Computed values

crystal; symmetry; case; expt.; theory; remark; result
rutile (TiO2); -; -; band gap = 3.0 eV (rutile, bulk); hybrid DFT (HSE06); -; theoretical bandgap 3.41 eV
LaAlP2; P3m1; -; -; DFT-PBE; without LO-TO splitting; highest optical phonon frequency at Γ 402 cm-1
TaGe2; I4/mmm; pressurized to 3 GPa; -; DFT (r2SCAN); -; "DOS within ~0.2 eV of EF 0.253 states/eV per atom; average vF 8.529 10⁵ m/s"
GeC; P3m1; -; -; r2SCAN+D3(BJ); -; "wavenumber of the lowest-lying optical phonon at the Brillouin zone centre (negative if imaginary) 59.33 cm-1; relative permittivity εr (electronic contribution, averaged over directions) 7.531; orientationally averaged refractive index in the long-wavelength limit 2.744; birefringence Δn (ne − no) 0.036"
Na2CuClBr2; P3m1; -; -; DFT-PBE; -; "unit-cell edge length a 4.062 Å; c 9.835 Å; calculated density 3.601 g/cm3; average distance from each atom to its closest neighbor 2.783 Å"
TiAlO3; R3c; +3% uniaxial deformation along [1-100]; -; SevenNet-l3i5 (machine-learned potential); -; "strain energy per atom 5.818 meV/atom; uniaxial tensile stress (negative in compression) 6.407 GPa"
trigonal Te; P3_221; -; volume = 33.77 Å³/atom (diffraction); DFT (LDA); -; average volume per atom 32.1 A^3/atom
GaSb; -; +1.5% (110) biaxial strain; -; DFT-PBEsol; -; average volume per atom 30.0 A^3/atom
GaAlN2; P4/mmm; -1% uniaxial strain along [001]; -; HSE06@PBE; -; theoretical Eg (direct) 3.105 eV
ZrGeSiO6; P2; pressurized to 10 GPa; -; GLLB-SC; -; me* 0.70 m₀
SrNbAsS6; P312; -; -; SevenNet-0 (machine-learned potential); -; compression modulus 41 GPa
Al4PN3; P-43m; -; -; DFT-PBE; -; average volume per atom 12.9 A^3/atom